crystal & space group & experiment & functional & cell volume per atom [Å^3/atom] \\
\hline
ZnFeO4 & P2/c & - & DFT (r2SCAN) & 9.8 \\
Zr2CoAl8 & P4/mmm & - & DFT (r2SCAN) & 16.4 \\
W3B & Cmcm & - & DFT (r2SCAN) & 13.2 \\
RbAlTi3O8 & Cm & - & DFT (r2SCAN) & 11.4 \\
indium phosphide & - & volume = 25.27 Å³/atom (diffraction) & HSE06+D3 & 24.8 \\
SrPtGe2 & Cmcm & - & DFT (r2SCAN) & 21.6 \\
Ag5GaSn & C2/c & - & DFT (r2SCAN) & 18.3 \\
Li2CuSn2 & I41/amd & - & r²SCAN+rVV10 & 18.6 \\
NaDyPb6 & P4/mmm & - & DFT (r2SCAN) & 28.9 \\
LuSnSbO6 & P312 & - & hybrid DFT (HSE06) & 12.7 \\
La3Pd4 & R-3 & - & DFT (r2SCAN) & 23.5 \\
orthorhombic perovskite strontium hafnate & Pnma & - & r²SCAN+rVV10 & 13.5 \\